DFT results

When SrCuFe2F8 (space group Cmmm) is calculated with PBEsol, the maximum local spin moment is 3.551 μ_B.
When the (001) surface of TbScGe (space group I4/mmm) (7.7 Å film) is calculated with PBEsol, the maximum local spin moment is 5.749 μ_B.
When neutral antisite Zn on the P sublattice (ZnP) in ZnCaSrPAs (space group Cmc2_1) (30 atoms per supercell) is calculated with r2SCAN+D3(BJ)-ATM (remark: doubtful: the result may have an error that comes from the set-up or the analysis), the maximum local spin moment is 0.149 μ_B.
When the TiMnF6 (001) surface (space group Fm-3m) (film 15.8 angstroms in thickness) is calculated with WC, the maximum local spin moment is 4.449 μ_B.
When a 2D sheet of Pt3VS4Se4 is calculated with r2SCAN+rVV10, the maximum local spin moment is 1.260 μ_B.
We ran HSE06 on a neutral Pt vacancy (site 3 of 5) in TaFePt14 (space group P4/mmm) (32-atom cell) and found that its maximum local spin moment is 3.836 μ_B.
When RbVSe2 (space group Fddd) is calculated with HISS, the maximum local spin moment is 1.906 μ_B.
We ran M06-SX on FeMg2O4 (space group I4_1/amd) and found that its maximum local spin moment is 3.788 μ_B.
When the (10-11) surface of SrMn2F6 (space group P-31m) (10.5 Å film) is calculated with HISS (remark: doubtful: the result may have an error that comes from the set-up or the analysis), the maximum local spin moment is 4.470 μ_B.
We ran r²SCAN on a thin film exposing the (111) face of MnCs2Br6 (thickness: approx. 12 Å, indexing: ordered cell, substitution: K for outermost Cs) and found that its maximum local spin moment is 3.259 μ_B.
We ran HISS on the MoHfV2O8 (010) surface (space group Cmm2) (film 10.0 angstroms in thickness) and found that its maximum local spin moment is 1.570 μ_B.
When KGeVCl6 (space group P312) is calculated with TASK, the maximum local spin moment is 2.223 μ_B.
We ran HISS on CrPO5 (space group P4/n) and found that its maximum local spin moment is 1.005 μ_B.
We ran EV93 on the Sn4MnTe5 (110) surface (space group I4) (film 6.9 angstroms in thickness) (remark: not the ground state) and found that its maximum local spin moment is 4.271 μ_B.
When the (100) surface of KSmPdO3 (space group C2/m) (6.3 Å film) is calculated with r²SCAN (remark: doubtful: the cell isn't fully relaxed), the maximum local spin moment is 5.019 μ_B.
When IrCa4O6 (space group R-3c) is calculated with LAK, the maximum local spin moment is 0.627 μ_B. In experiments on it, the ordered moment is 0.42 μB (for Ir, 4 K, neutron powder diffraction).
We ran PBEsol on V substituting for U in Ba2UZnO6 (space group Fm-3m) (1 in 4) and found that its maximum local spin moment is 0.043 μ_B.
We ran r2SCAN+D3(BJ)-ATM on the VMg4O5 (001) surface (space group I4/m) (film 6.4 angstroms in thickness) (remark: not the ground state) and found that its maximum local spin moment is 2.391 μ_B.
When the TaTiO4 (010) surface (space group P2/c) (film 11.3 angstroms in thickness) is calculated with r²SCAN, the maximum local spin moment is 0.724 μ_B.
When MnTlCl3 (space group Pnma) is calculated with HSE12s, the maximum local spin moment is 4.629 μ_B. Experiment gives MnTlCl3 (phase not stated) an ordered moment of 4.7 μB (for Mn, 77 K).
When Mn3Sn2S2 (space group R-3m) is calculated with LDA, the maximum local spin moment is 1.881 μ_B.
When the WZrMn2O8 (010) surface (space group Cmmm) (film 3.5 angstroms in thickness) is calculated with HSE06 (remark: not the ground state), the maximum local spin moment is 3.494 μ_B.
We ran HSEsol on the Cu4Ag2Ni (11-20) surface (space group R3m) (film 4.0 angstroms in thickness) and found that its maximum local spin moment is 0.935 μ_B.
We ran AM05 on neutral interstitial H (H_i) in NaFrH2 (space group P4/nmm) (32 atoms per supercell) (remark: doubtful: differences from other cells or methods may come from unequal k-meshes, smearings or other settings) and found that its maximum local spin moment is 0.247 μ_B.
We ran HISS on Ru2BaO8 (space group P-1) and found that its maximum local spin moment is 0.474 μ_B.
We ran PBEsol+SOC on Co4B6O13 (space group I-43m) (remark: not the ground state) and found that its maximum local spin moment is 2.548 μ_B and its magnitude of the largest atomic orbital magnetic moment is 0.184 μ_B.
When the (100) surface of Sr2CoWO6 (space group I4/m) (11.0 Å film) is calculated with r²SCAN (remark: not the ground state), the maximum local spin moment is 2.547 μ_B.
We ran mTASK on W substituting for Mn in a sheet of MgMn2O8 (1 in 6) (remark: doubtful: the run may have ended in a false, metastable or unconverged electronic or spin state) and found that its maximum local spin moment is 0.502 μ_B.
When a thin film exposing the (001) face of VSiO3 (thickness: approx. 10 Å, indexing: ordered cell, substitution: S for outermost O) is calculated with r²SCAN, the maximum local spin moment is 2.401 μ_B.
When the AuUCsTe3 (110) surface (space group Cmcm) (film 12.5 angstroms in thickness) is calculated with PBEsol, the maximum local spin moment is 2.072 μ_B.
We ran HISS on the (010) surface of LiMnF4 (space group P21/c) (11.6 Å film) and found that its maximum local spin moment is 3.467 μ_B.
We ran PBEsol on Cu4AgF8 (space group C2/m) and found that its maximum local spin moment is 0.570 μ_B.